Simulation summary

crystal, space group, system, experiment, theory, remark, result
normal spinel magnesium orthostannate, Fd-3m, -, -, PET-OMAD-S (machine-learned potential), -, cell volume per atom 11.3 Å³/atom
BiLiCs2Br6, Fm-3m, +0.5% uniaxial strain along [111], -, PBE0@PBE, -, calculated VBM–CBM gap 4.38 eV
Ge6TeSe5, Cm, -, -, HSE06@PBE, "doubtful: the step to a band edge, which was taken from another method's bands, may not hold here", calculated minimum direct energy gap 0.407 eV
L12 Ni3Fe, Pm-3m, -, saturation moment per atom 1.183 μB (magnetic induction), DFT (LDA), -, net spin moment 1.16 μB per atom
AlInO3, R3, -, -, AM05, -, electron effective mass m* 0.26 m_e
Ta2Br, C2/m, -, -, DFT (r2SCAN), -, DOS within ~0.2 eV of EF 0.725 states/eV per atom; average Fermi velocity 3.909 10⁵ m/s
GaN, P63/mmc, at 10 GPa, "GaN (wurtzite, P63mc) at ambient pressure: band gap 3.39 eV (298 K)", DFT (PBE), -, calculated minimum direct energy gap 1.954 eV
ordered Mg2Sn0.5Si0.5O4, P3m1, -, -, HSE06@PBE, -, calculated VBM–CBM gap 4.79 eV
hexagonal lithium phosphide, P63/mmc, -, -, PBE+D3, without LO-TO splitting, maximum zone-center phonon frequency (no LO-TO splitting) 508 1/cm
ordered Cd0.5Hg0.5S, R3m, -2.4% biaxial strain in the (0001) plane, -, PET-OMAD-S (machine-learned potential), -, cell volume per atom 24.4 Å³/atom
ScInN2, P-3m1, -, -, PET-MAD-S 1.6 (machine-learned potential), -, elastic stiffness constant C44 110.3 GPa; Voigt-Reuss-Hill Poisson ratio ν_VRH 0.233; longitudinal sound velocity vl (polycrystalline) 7.461 km s⁻¹; transverse wave speed cT in a polycrystalline solid 4.401 km s⁻¹; elastic Debye temperature θD 635.8 K
ordered SnS0.5Se1.5, P3m1, -1% biaxial strain in the (0001) plane, -, DFT (PBE), -, calculated VBM–CBM gap 0.53 eV